Calculated properties

We ran r2SCAN on a Si_{Be} center in wurtzite BeO [P6₃mc] (1-in-24 replacement) and found that its unit-cell parameter a is 2.709 Å, its c-axis length is 4.510 Å, its average distance from the impurity site to the 4 nearest atoms is 1.942 Å and its relative variation of the volume per atom is 4.137 %.

When EuHgSnS₄ [Ama2] is calculated with PBEsol, the unit-cell parameter a is 10.17 Å, the lattice parameter b is 10.14 Å and the c-axis length is 6.560 Å.

We ran PBEsol on ordered Sr₄.₅Ca₀.₅Si₃ [C2/m] and found that its unit-cell parameter a is 11.17 Å, its lattice parameter b is 15.68 Å and its c-axis length is 7.897 Å.

We ran r2SCAN on Hf₄ZnN₂S [P6̄m2] and found that its unit-cell parameter a is 3.270 Å and its c-axis length is 12.84 Å.

We ran r2SCAN on a Ga_{Zn} center (site 2 of 2) in Cd₂Hg₃Zn₃Te₈ [P4̄] (1-in-6 replacement) and found that its unit-cell parameter a is 6.470 Å, its c-axis length is 12.64 Å, its average distance from the impurity site to the 4 nearest atoms is 2.687 Å and its relative variation of the volume per atom is 1.137 %.

When PbSnO₃ [R3̄] is calculated with r2SCAN, the unit-cell parameter a is 5.431 Å and the c-axis length is 20.44 Å.

Experimentally, YbH2O2Cl (P21/m) has a = 6.173, b = 3.526, c = 6.541 Å (single crystal, 141 K, single-crystal X-ray diffraction, on the paper's own axes). When YbH2O2Cl [P21/m] is calculated with r2SCAN, the unit-cell parameter a is 6.173 Å, the lattice parameter b is 3.552 Å, the c-axis length is 6.619 Å and the angle between the a and c axes of the conventional cell is 105.5 °.

When a Li_{Ag} center in Au₄Ag [I4/mmm] (1-in-5 replacement) is calculated with r2SCAN (remark: doubtful: the k-mesh, or the interpolation on it, may be too coarse), the unit-cell parameter a is 2.881 Å and the c-axis length is 20.86 Å.

When HfCo4Ge6 [I-42m] is calculated with r2SCAN, the unit-cell parameter a is 6.142 Å and the c-axis length is 8.530 Å.

When a Zn_{Cu} center in a sheet of CuC₄N₂H₄Cl₂ (1-in-4 replacement) is calculated with HSE06, the unit-cell parameter a is 3.799 Å, the lattice parameter b is 6.892 Å, the separation of the outermost nuclei along the surface normal is 4.109 Å, the average distance from the impurity site to the 2 nearest atoms is 2.157 Å and the relative change in area per atom is -0.722 %.

When AuCoS₂ [R3̄m] is calculated with r2SCAN, the unit-cell parameter a is 3.356 Å and the c-axis length is 20.69 Å.

We ran PBEsol on a Ru_{Gd} center (site 1 of 2) in C-type Gd₂O₃ (1-in-16 replacement) and found that its unit-cell parameter a is 10.64 Å, its average distance from the impurity site to the 6 nearest atoms is 2.119 Å and its relative variation of the volume per atom is -2.180 %.